Simulation summary

Formula & Symmetry & Case & Functional & Result & measured \\
\hline
hexagonal AgVS2 & #194 & - & r²SCAN & density of states within about 0.2 eV of the Fermi level 0.527 states/eV per atom & - \\
tetragonal RuCu4Au4 & #139 & at the lattice parameters of RuCu4Ni4 & HSE06 & density of states within about 0.2 eV of the Fermi level 0.373 states/eV per atom & - \\
trigonal Ru2Ga2Ge & #164 & - & MACE-MPA-0 (machine-learned potential) & elastic constant C44 39.78 GPa; Poisson's ratio (Hill average) 0.351; longitudinal speed of sound in a polycrystal 4.767 km/s; transverse speed of sound in a polycrystal 2.283 km/s; elastic Debye temperature 302.7 K & - \\
Sn2VMo2S10 & P-3m1 & - & PBEsol+DMFT & largest lasting moment of a d shell in the paramagnet 1.001 μB; largest instantaneous moment of a d shell 1.964 μB; mass enhancement of the quasiparticles 1.732 & - \\
hexagonal YZnAl & #194 & at the lattice parameters of YZnSn & HSE06 & density of states within about 0.4 eV of the Fermi level 0.509 states/eV per atom & - \\
GdSn3 & P4/mmm & -1.5% uniaxial strain along [110] & CHGNet 0.3.0 (machine-learned potential) & volume 26.3 Å³ per atom & unstrained GdSn3 (Pm-3m): volume = 25.46 Å³/atom (diffraction) \\
hexagonal GaAlSe2 & #187 & -3% (0001) biaxial strain, out-of-plane dimension fixed & LDA & calculated band gap 1.29 eV & - \\
orthorhombic CuAlSe2 & #31 & - & PBEsol & density 4.795 g/cm³; mean distance to the nearest neighbour 2.357 Å; lattice constant a 3.967 Å; lattice constant b 7.826 Å; lattice constant c 5.544 Å; mean distance from the Se site to its 4 nearest neighbours 2.412 Å & CuAlSe2 (chalcopyrite, I-42d): density = 4.7 g/cm³ \\
orthorhombic TaPt2Pd & #59 & biaxially strained by +1.6% in the (001) plane & PBEsol & volume 15.5 Å³ per atom & - \\
Sr3Li2Zn2Sb4 & P-3m1 & - & SOGGA & volume 26.5 Å³ per atom & - \\
monoclinic Ti2HgBr4 & #12 & - & PBEsol+DMFT & calculated band gap 0.00 eV & - \\
monoclinic Cs2TiF2I4 & #12 & - & r²SCAN & hole mass (harmonic mean over directions) 1.015 m_e; median energy of the optical transitions 6.522 eV & - \\